Computed values

* Mg2Cd3S4Se (space group Imm2, no. 44), +1.5% biaxial strain in the (001) plane: HSE06 calculated band gap 2.67 eV
* AgGa3As2S2 (space group P-4m2, no. 115), on the lattice of AgGa3As2Se2: LC-ωPBE calculated band gap 5.77 eV
* 1T-titanium diselenide, +2.4% uniaxial strain along [1-100], other dimensions held: HSE06+D3(BJ) calculated band gap 0.00 eV; vs experiment: unstrained TiSe2 (1T, normal (undistorted) phase, P-3m1): band gap = 0.08 eV (single crystal, ARPES)
* BaPdGa3 (space group I4mm, no. 107): HSE06 calculated band gap 0.00 eV